A neutral missing Ga atom (site 4 of 6) in InGa<sub>6</sub>AlP<sub>8</sub> (P1) (32-atom cell) was studied in hybrid DFT (HSE06), where its calculated maximum bandgap in the neighbourhood of the Fermi energy equals 0.765 eV and its calculated HOMO-LUMO gap equals 0.000 eV.
tetragonal barium peroxide was studied in WC, where its calculated maximum bandgap in the neighbourhood of the Fermi energy equals 2.091 eV and its calculated HOMO-LUMO gap equals 2.091 eV.
hexagonal lanthanum bromide was studied in evGW@r2SCAN, where its calculated maximum bandgap in the neighbourhood of the Fermi energy equals 7.042 eV and its calculated HOMO-LUMO gap equals 7.042 eV. Experiment gives it a band gap of 5.9 eV.
Ba<sub>2</sub>AuInO<sub>4</sub> (P4/mmm) was studied in hybrid DFT (HSE06), where its calculated maximum bandgap in the neighbourhood of the Fermi energy equals 2.905 eV and its calculated HOMO-LUMO gap equals 2.905 eV.
Within TM, a neutral missing S atom (2-fold site) in GaAlS<sub>2</sub>Se (Cm) (30-atom cell) is found to have a calculated maximum bandgap in the neighbourhood of the Fermi energy of 1.958 eV and a calculated HOMO-LUMO gap of 1.958 eV.
KPbF<sub>2</sub>Br (C2/c) was studied in DD-PBE0, where its calculated maximum bandgap in the neighbourhood of the Fermi energy equals 6.404 eV and its calculated HOMO-LUMO gap equals 6.404 eV.
hexagonal Ga2S3 (P61) was studied in HSE03, where its calculated maximum bandgap in the neighbourhood of the Fermi energy equals 2.680 eV and its calculated HOMO-LUMO gap equals 2.680 eV. Experiment gives Ga2S3 (Cc) a band gap of 3.4 eV.
Ag<sub>2</sub>CdSnTe<sub>4</sub> (I-42m) was studied in GW (G0W0@r2SCAN), where its calculated maximum bandgap in the neighbourhood of the Fermi energy equals 0.367 eV and its calculated HOMO-LUMO gap equals 0.367 eV.